Calculated properties

According to MACE-MPA-0 (machine-learned potential), Ta₂IrGe₂ (tantalum iridium germanide) [P4/mbm, #127] has an arithmetic mean of the Voigt and Reuss shear moduli of 88.03 GPa, an E_Hill of 228.4 GPa, a C11 of 299.0 GPa, a C12 of 152.6 GPa, a C13 of 140.3 GPa and a C33 of 240.3 GPa. At the N12 level, intermetallic Hf₄TiW [Amm2, #38] shows a formation energy of 0.08 eV per atom. At the GGA-PBEsol level, Mg3TaS4 [Cmmm] shows a mean atomic volume of 16.6 A^3/atom. At the MACE-MPA-0 (machine-learned potential) level, Sr₃IrO₆ (strontium iridium oxide) [Fm-3m, #225] shows a lowest optical-branch frequency at the BZ center (negative for an imaginary mode) of -187.8 cm^-1. At the PBEsol+DMFT level, TiNb₂TaC₄ (titanium niobium tantalum carbide) [P2/m, #10] (under +3.6% shear between [100] and [010]) shows a largest lasting magnetic moment of any d shell in the paramagnetic regime of 0.089 μB, a largest instantaneous d-shell magnetic moment of 1.653 μB and a quasiparticle mass renormalisation of 1.051. According to HSE06, AuPTe [Cm] (+2.4% uniaxial strain along [010]) has a calculated band gap E_g of 0.00 eV. At the BEEF-vdW level, AlTeS [P2₁/c, #14] (remark: doubtful) shows a DOS within ~0.4 eV of E_F of 0.212 states/eV per atom. At the r²SCAN level, Sc₂MnGeO₆ [R3, #146] shows a net magnetic moment μ of 0.50 μB per atom. According to HSE06, HfTiNbGe (hafnium titanium niobium germanide) [P4mm, #99] has a formation energy of -0.37 eV per atom. According to SevenNet-l3i5 (machine-learned potential), Rb3ClBr2 [P-3m1] has a C44 of 7.96 GPa, a VRH Poisson's ratio of 0.307, a speed of sound (longitudinal, polycrystalline) of 2.239 km/s, a polycrystalline transverse sound velocity of 1.181 km/s and a Debye temperature from elastic wave velocities of 113.8 K. At the r²SCAN level, intermetallic LaNiSn₂ [Cmcm, #63] (+0.8% biaxial strain parallel to (001)) shows a mean atomic volume of 23.8 A^3/atom. In the lab, Nb2CS2 (P-3m1) at ambient pressure shows a volume of 15.82 Å³/atom (diffraction). At the r2SCAN+D3(BJ) level, 1T-Nb₂CS₂ [P-3m1, #164] (at 1.5 gigapascals) shows a mean atomic volume of 15.6 A^3/atom. At the GGA-PBEsol level, intermetallic Y₃FeIn₅ [P-62m, #189] (remark: not the ground state) shows a formation energy of -0.41 eV per atom. At the LDA (VWN) level, intermetallic V₂CrMo [P4/mmm, #123] shows a calculated band gap E_g of 0.00 eV. At the r²SCAN level, CoFeAs (cobalt iron arsenide) [F-43m, #216] (remark: doubtful) shows a net magnetic moment μ of 0.43 μB per atom. According to HSE06+D3(BJ), C₆H₁₆O₁₄ [P-1, #2] has a calculated smallest valence-to-conduction band gap at the same k-point of 7.017 eV and a directionally averaged hole effective mass (harmonic mean) of 1.701 m_e. According to r²SCAN, tetragonal scheelite BiVO4 [I41/a] has a calculated band gap E_g of 2.39 eV. According to rev-vdW-DF2, C4Br2F6Te [C2/c] (at 4.5 GPa) has a calculated smallest valence-to-conduction band gap at the same k-point of 2.264 eV. At the rVV10 level, C₁₂F₈N₄O₂ [C2/m, #12] (remark: doubtful) shows an electron band mass of 5.24 m_e. At the M05 level, C6H16I2N2Pd [C2/c] shows a calculated band gap E_g of 3.53 eV. According to PET-OMat-S (machine-learned potential), Lu₂NiO₄ (lutetium nickel oxide) [Fmmm, #69] has a maximum phonon frequency at Γ (simulation cell) of 828.1 cm^-1. At the HSE06 level, Sc₈ZrN₆ (scandium zirconium nitride) [R-3, #148] (at 4.5 gigapascals) shows a DOS within ~0.4 eV of E_F of 0.260 states/eV per atom. According to PET-MAD-S 1.6 (machine-learned potential), SiSeO [P31] has a C44 of 36.48 GPa, a VRH Poisson's ratio of 0.244, a speed of sound (longitudinal, polycrystalline) of 4.886 km/s, a polycrystalline transverse sound velocity of 2.843 km/s and a Debye temperature from elastic wave velocities of 349.1 K. At the r²SCAN level, Bi₂SbTe₄ [Imma, #74] shows a mean atomic volume of 35.4 A^3/atom.